Calculated properties

TiCrAlC (No. 164), +2% isotropic strain within the (0001) plane; WC; DOS near E$_F$ (about ±0.2 eV) 0.461 states/eV per atom; energy relative to the unstrained structure 10.36 meV atom⁻¹; average of the two in-plane principal stresses (tension taken as positive) 6.606 GPa
HfSiGeO$_6$ (No. 3); GGA-PBE; ρ 3.770 g/cc; mean nearest-neighbor separation 1.705 Å; cell parameter a 5.359 Å; b 6.138 Å; unit cell dimension c 5.652 Å; cell angle beta (conventional cell) 117.3 degrees
Pd$_3$Ni$_3$GeSi$_2$ (No. 174), pressurized to 8 GPa; LDA; DOS near E$_F$ (about ±0.2 eV) 0.236 states/eV per atom
AgAuTcCl$_6$ (No. 146); r2SCAN+SOC (remark: doubtful: it includes the strain energy of another functional's geometry); E$_{form}$ -0.58 eV atom⁻¹
mercury thiogallate (HgGa$_2$S$_4$) (No. 5); GGA-PBEsol; cell parameter a 7.794 Å; b 10.23 Å; unit cell dimension c 5.512 Å; ρ 5.005 g/cc; vs lab value: HgGa2S4 (defect chalcopyrite, I-4): density 5 g/cm³
Si2N2O (Cmc21), +3% uniaxial strain along [010]; GGA-PBE; ε$_s$ 6.3; vs lab value: unstrained Si2N2O (Cmc21): static permittivity 6.17 (dielectric measurement at 1 MHz)
GeSi$_{13}$ (No. 160), -2% isotropic strain within the (0001) plane; GGA-PBE; average volume per atom 20.0 Å³ per atom
TaWMo2S8 (Pmm2), -1.6% uniaxial strain along [001]; GFN1-xTB (tight binding); average volume per atom 16.9 Å³ per atom